Simulation summary

Q: What does PBEsol give for tetragonal Ba122(100) (I4/mmm, no. 139) (7.8 Å slab) (remark: doubtful)?
A: The electronic DOS in a window of about ±0.2 eV centered on the Fermi energy is 1.031 states/eV per atom.

Task: estimate the PBE result for orthorhombic La2YNbO7 (lanthanum yttrium niobium oxide) (Ama2, no. 40).
Answer: mh* (harmonic average over directions) 1.764 mₑ

Q: What does SCAN give for N(O) (site 1 of 10) in monoclinic Ta3SbO10 (Pm, no. 6) (x_N = 10%)?
A: The calculated width of the largest electronic gap close to EF is 1.504 eV and the calculated HOMO-LUMO energy gap ΔEHL is 1.504 eV.

Q: What does PBEsol give for rhombohedral ordered In0.4Al0.6As(11-20) (R3m, no. 160) (6.2 Å slab)?
A: The average nearest-neighbor distance is 2.483 angstrom, the distance between the top and bottom atomic planes of the slab is 4.849 angstrom and the shortest interatomic distance is 2.428 angstrom.

Q: What does PBE give for a neutral Pd interstitial in PdAs2 (Pa-3) (24-atom cell)?
A: The maximum displacement of a host atom from its unrelaxed position is 1.006 angstrom.

In experiments on LiAuSn (P63/mmc), the volume is 19.01 Å³/atom (diffraction).
Q: What does PBE give for LiAuSn (P63/mmc)?
A: The V/N is 20 A^3/atom.

Measurements on MgSiO3 (Pbca) find a volume of 10.42 Å³/atom (diffraction).
Q: What does MACE-MPA-0+D3(BJ) (machine-learned potential) give for monoclinic magnesium metasilicate (C2/m, no. 12)?
A: The V/N is 9 A^3/atom.

Q: What does PBE give for orthorhombic AlB2N3(100) (Imm2, no. 44) (4.1 Å slab)?
A: The average nearest-neighbor distance is 1.554 angstrom, the distance between the top and bottom atomic planes of the slab is 2.862 angstrom and the shortest interatomic distance is 1.455 angstrom.

Task: estimate the r2SCAN+D3(BJ) result for trigonal Sn2GeSe6 (P-31m, no. 162).
Answer: V/N 25 A^3/atom

Task: estimate the PBEsol result for V(Co) (q = 0) in cubic intermetallic HfCo2 (Fd-3m, no. 227) (24-atom supercell, Hf-rich conditions).
Answer: defect formation energy 2.0 eV

Task: estimate the r2SCAN result for B2 CoFe(110) (Pm-3m, no. 221) (12.1 Å slab).
Answer: electronic DOS in a window of about ±0.2 eV centered on the Fermi energy 0.362 states/eV per atom, spin polarization P close to the Fermi level -34.34 % and highest spin moment of any atom 3.140 Bohr magnetons

Task: estimate the HSE06 result for a sheet of Cr2SOBr2.
Answer: highest spin moment of any atom 3.052 Bohr magnetons

Q: What does PBEsol give for tetragonal Hf2SiAs3 (P-4m2, no. 115)?
A: The electronic DOS in a window of about ±0.4 eV centered on the Fermi energy is 0.285 states/eV per atom.

Task: estimate the PBE0+D3(BJ)-ATM result for Ga(i) (q = 0) in monoclinic InGaAl4N6 (indium gallium aluminum nitride) (Cm, no. 8) (24-atom supercell) (remark: doubtful).
Answer: calculated width of the largest electronic gap close to EF 1.728 eV

Task: estimate the PBE result for cubic CsRbSnI6 (cesium rubidium tin iodide) (F-43m, no. 216).
Answer: bulk modulus B 9 GPa

Q: What does PBEsol give for trigonal Cd2PI(11-20) (P3m1, no. 156) (4.3 Å slab)?
A: The surface formation energy is 0.2 J m⁻².

Q: What does PBEsol give for hexagonal intermetallic MoRh(11-20) (P-6m2, no. 187) (8.2 Å slab)?
A: The WF is 4.5 eV.

Experiment gives VC (Fm-3m) a work function of 3.85 eV (298 K).
Task: estimate the r2SCAN+rVV10 result for rock-salt vanadium carbide(001) (Fm-3m, no. 225) (22.6 Å slab).
Answer: WF 4.3 eV

As measured, undoped RbCl (NaCl type, Fm-3m) has a band gap of 8.2 eV.
Task: estimate the LDA result for Ba(Rb) in rhombohedral rubidium chloride (R-3m, no. 166) (doped with 6.25% barium and biaxially strained by +1% in the (111) plane) (remark: doubtful: it relaxed to a cell whose proportions differ from the given one's by over 8%).
Answer: calculated width of the largest electronic gap close to EF 4.630 eV and calculated HOMO-LUMO energy gap ΔEHL 0.000 eV

Q: What does PBE give for Hf(Ti) (15-fold site) in orthorhombic Ti3Co2NiSi3 (titanium cobalt nickel silicide) (Amm2, no. 38) (site fraction 1/12)?
A: The unit-cell edge length a is 3.713 angstrom, the unit-cell parameter b is 10.51 angstrom, the lattice constant c is 6.083 angstrom, the average bond length at the dopant site (15 nearest neighbors) is 2.866 angstrom and the lattice volume change on a per-atom basis is 1.017 %.

Task: estimate the PBE result for monoclinic ordered TiSi0.5Ge0.5 (C2/m, no. 12).
Answer: softest optical mode frequency at q = 0 (negative if unstable) 90.00 cm^-1

Task: estimate the PBE result for monoclinic VW2Ge3Si3 (Cm, no. 8).
Answer: electronic DOS in a window of about ±0.4 eV centered on the Fermi energy 0.290 states/eV per atom

Task: estimate the PBE result for Ga substituting for Pt in orthorhombic PtSi (Pnma) (1 in 16).
Answer: unit-cell edge length a 5.677 angstrom, unit-cell parameter b 3.653 angstrom, lattice constant c 5.972 angstrom, average bond length at the dopant site (10 nearest neighbors) 2.720 angstrom and lattice volume change on a per-atom basis 0.769 %

Task: estimate the LDA result for trigonal intermetallic Co2IrAl3 (P-3m1, no. 164) (remark: doubtful: it includes the strain energy of another functional's geometry).
Answer: enthalpy of mixing ΔH_mix from the Pm-3m end members CoAl and IrAl 9.699 meV per atom